Calculated properties

We ran r2SCAN+rVV10 on CaSnTe2 (calcium tin telluride) (Fd-3m, cubic) and found that its shear modulus is 26 GPa and its Young's modulus is 65 GPa.

When Pt5Te4 (platinum telluride) (I4/m, tetragonal) is calculated with r2SCAN meta-GGA, the theoretical band gap is 0.00 eV.

When RbAg2Te2 (P21/m) is calculated with r2SCAN+rVV10, the density is 6.48 g/cm³, the energy above competing phases is 27 meV/atom, the cohesive energy is 2.92 eV/atom and the states at Fermi level is 0.15 per eV per atom.

We ran r2SCAN meta-GGA on the (111) face of LuIn3O6 (lutetium indium oxide) (Ia-3, cubic) and found that its surface energy is 1.01 J/m2.

We ran r2SCAN+U, with HSE06's ε∞ on MgNiScTaO6 (R3, rhombohedral) and found that its highest vibration at Γ, with the longitudinal shift is 803 cm⁻¹.

When BaS (Fm-3m) is measured, the formation enthalpy is -459 kJ/mol (298 K, thermochemical tables). When NaCl-type barium sulfide is calculated with r2SCAN meta-GGA, the formation energy is -2.43 eV/atom.

When Lu3SiC (Cmcm, orthorhombic) is calculated with r2SCAN meta-GGA (remark: the magnetic order is undecided), the net magnetic moment is 0.22 μB/atom.

When Be3SeS2 (Cmc21, orthorhombic) is calculated with HSE06 hybrid DFT, the theoretical least direct gap is 3.94 eV, the theoretical band gap with spin-orbit coupling is 3.68 eV, the density is 3.09 g/cm³ and the energy above competing phases is 23 meV/atom.

When the B2 VRu(211) surface (Pm-3m, cubic) is calculated with r2SCAN meta-GGA, the surface energy is 2.70 J/m2.

When CaCu4Au3O12 (calcium copper gold oxide) (Im-3, cubic) is calculated with r2SCAN meta-GGA, the density is 8.66 g/cm³, the energy above competing phases is 58 meV/atom, the cohesive energy is 3.81 eV/atom and the states at Fermi level is 0.59 per eV per atom.

We ran r2SCAN meta-GGA on HfNbSb (hafnium niobium antimonide) (I4/mmm, tetragonal) and found that its density is 10.42 g/cm³, its cohesive energy is 5.60 eV/atom and its states at Fermi level is 0.51 per eV per atom.

When Tl3Hf4Zr2N4 (thallium hafnium zirconium nitride) (P-6m2, hexagonal) is calculated with r2SCAN meta-GGA, the bulk modulus is 147 GPa.